Formula; Space group; Case; Functional; Computed direct band gap [eV]; expt.
ordered Mo0.75W0.25O3; Cm; -; DD-r²SCANH; 2.928; -
chalcopyrite copper indium sulfide; -; -; HISS; 1.691; band gap = 1.55 eV (chalcopyrite, single crystal, optical absorption)
GaTaO4; Cmmm; +3% uniaxial strain along [010]; DD-RSH-CAM; 4.664; -
PbLa2SnO6; R3; -; WC; 2.806; -